Computed values

We ran MACE-MPA-0+D3(BJ) (machine-learned potential) on InGaPAs [Pmm2, no. 25] (-1.5% isotropic strain within the (001) plane) (remark: without LO-TO splitting) and found that its highest phonon wavenumber at q = 0 (without LO–TO splitting) is 330 cm-1. We ran PET-OMat-S (machine-learned potential) on Y$_{3}$AlN$_{4}$ (yttrium aluminum nitride) [P3m1, no. 156] and found that its E$_{f}$ is -1.42 eV per atom. When Cd7HgSe8 [Cm] is calculated with Stillinger-Weber (force field), the compression modulus is 53 GPa. When GaP (gallium phosphide) (-3% (001) biaxial strain, out-of-plane dimension fixed) is calculated with HSE06@PBE, the theoretical bandgap energy is 2.06 eV. As measured, unstrained GaP (cubic, F-43m) has a band gap of 2.26 eV (300 K). We ran HSE06 on MgZn2O3 [P3m1] and found that its theoretical minimum direct band gap is 3.042 eV. Experimentally, MgZn2O3 (alloy, P63mc) has a band gap of 3.99 eV (film, optical transmission). We ran PET-OMat-S (machine-learned potential) on Zn$_{3}$In$_{2}$ intermetallic [R-3m, no. 166] and found that its compression modulus is 41 GPa. We ran PBE on CaTaTe$_{3}$ (calcium tantalum telluride) [P6$_{3}$/mmc, no. 194] and found that its N(E) within ~0.2 eV of E$_{F}$ is 0.486 states/eV per atom. We ran PBEsol on InFeO$_{3}$ (indium iron oxide) [P6$_{3}$/mmc, no. 194] and found that its net magnetization is 0.55 μ_B/atom.